First-principles data

Formula  Symmetry  Method  Result  experiment
Sc2OsZn  Fm-3m  G0W0 from HSE06 with spin-orbit coupling  G0W0 class margin 4.92 eV  -
SrWN3  P1  DFT-r2SCAN  net spin moment 0.00 Bohr magnetons per atom  -
LiCoPO4  Cc  r2SCAN+U  net spin moment 0.00 Bohr magnetons per atom  LiCoPO4 (olivine, orthorhombic, Pnma): saturation moment per atom = 0.5143 μB (along b, pulsed-field magnetization)
CaV3O8  P2_1/m  r2SCANh  volume per atom 12.5 Å3/atom  -